We ran MACE-MPA-0 (machine-learned potential) on cubic NbSrO3 (+1% equibiaxial strain in (001)) and found that its atomic volume is 13.8 A^3/atom. When unstrained NbSrO3 (Pnma) is measured, the volume is 13.07 Å³/atom (diffraction).
We ran SevenNet-0 (machine-learned potential) on CrTiNbN3 [P3m1] (+1.5% biaxial strain in the (10-10) plane) and found that its atomic volume is 10.0 A^3/atom.
When orthorhombic Os2FeZrB2 [Cmmm] (all spins aligned parallel) is calculated with DFT-PBEsol, the atomic volume is 11.9 A^3/atom.
We ran DFT-PBEsol on rhombohedral perovskite AlBiO3 (uniaxial [11-20] strain of +1.2%) and found that its atomic volume is 11.1 A^3/atom.
We ran DFT-r2SCAN on orthorhombic BeAsP [Pna21] and found that its atomic volume is 18.0 A^3/atom.
When tetragonal ZnCuYGe2 [I4mm] is calculated with DFT-PBEsol, the atomic volume is 17.5 A^3/atom.
We ran PET-MAD-S 1.6 (machine-learned potential) on cubic SnInCu [F-43m] (uniaxial [100] strain of -1%) and found that its atomic volume is 21.3 A^3/atom.
When cubic Hf3MgN4 [Pm-3m] is calculated with BLYP, the atomic volume is 11.7 A^3/atom.
We ran MACE-MPA-0 (machine-learned potential) on tetragonal TlCuTe2 [P-4m2] and found that its atomic volume is 32.5 A^3/atom.
When monoclinic Y6N5F [C2/m] (-2% equibiaxial strain in (001)) is calculated with DFT-PBEsol, the atomic volume is 13.9 A^3/atom.
When orthorhombic NiRu3MoSi7 [Pmm2] is calculated with optPBE-vdW, the atomic volume is 15.3 A^3/atom.
We ran mBEEF on cubic ZnCd2Sc [Fm-3m] and found that its atomic volume is 19.4 A^3/atom.
We ran DFT-r2SCAN on tetragonal Sn2Mn [I4/mcm] and found that its atomic volume is 21.5 A^3/atom. Measurements on it find a volume of 20.13 Å³/atom (diffraction).
When MgZnSeTe [Pmm2] is calculated with SevenNet-l3i5 (machine-learned potential), the atomic volume is 28.6 A^3/atom.
We ran DFT-r2SCAN on brownmillerite In2Sr2O5 [Ima2] (uniaxial [010] strain of -1.5%) and found that its atomic volume is 15.6 A^3/atom. In the lab, unstrained In2Sr2O5 (Ima2) shows a volume of 15.46 Å³/atom (diffraction).
When monoclinic ordered Ca3As1.5P0.5 [Cm] is calculated with DFT-PBEsol, the atomic volume is 26.8 A^3/atom.
When trigonal ZnEu2H6 [P-3m1] is calculated with DFT-PBEsol, the atomic volume is 10.1 A^3/atom.
We ran PET-OMAD-S (machine-learned potential) on monoclinic HfHgCu2S3Se [Cm] and found that its atomic volume is 21.2 A^3/atom.
When rhombohedral TmCsS2 [R-3m] (-1% equibiaxial strain in (0001)) is calculated with DFT-PBEsol, the atomic volume is 27.2 A^3/atom.
When WIr5 [Amm2] is calculated with DFT-PBEsol, the atomic volume is 14.3 A^3/atom.
When monoclinic C2HgN2Se2 [P21/c] (uniaxial [010] strain of -3%) is calculated with PET-OMAD-S+D3(BJ) (machine-learned potential), the atomic volume is 19.1 A^3/atom.
We ran PET-OMat-S (machine-learned potential) on rhombohedral Al5N3As2 [R3m] and found that its atomic volume is 14.4 A^3/atom.
When In2Al2PAs3 [Cmmm] is calculated with mBEEF, the atomic volume is 20.0 A^3/atom.
We ran CHGNet 0.3.0 (machine-learned potential) on monoclinic ordered LaZnAl0.75In0.25 [Pm] (uniaxial [100] strain of -2.25%) and found that its atomic volume is 23.8 A^3/atom.
We ran DFT-r2SCAN on trigonal TlGeSbBr6 [P312] and found that its atomic volume is 36.3 A^3/atom.
When FeCu12In3 [P4/mmm] (+3% uniaxial strain along [100]) is calculated with SevenNet-l3i5 (machine-learned potential), the atomic volume is 13.9 A^3/atom.
We ran rMS-RPBEl on tetragonal ordered Fe3Ga0.5Al0.5 [P4/mmm] and found that its atomic volume is 12.0 A^3/atom.
When triclinic C10H6Cl2AuI4N2 [P-1] (-3% equibiaxial strain in (001)) is calculated with HSE06+D3(BJ), the atomic volume is 17.0 A^3/atom.
When Y2Pt6Al [C2/m] (-1.5% biaxial strain in the (001) plane) is calculated with DFT-PBEsol, the atomic volume is 17.3 A^3/atom.
When tetragonal Ni15CoFe4 [P4/mmm] (at 6 gigapascals) is calculated with MACE-MPA-0 (machine-learned potential), the atomic volume is 10.8 A^3/atom.
We ran DFT-PBEsol on tetragonal GaNi3 [I4/mmm] and found that its atomic volume is 11.0 A^3/atom.
We ran SevenNet-l3i5 (machine-learned potential) on rhombohedral Sc2Bi2BaS7 [R32] and found that its atomic volume is 37.3 A^3/atom.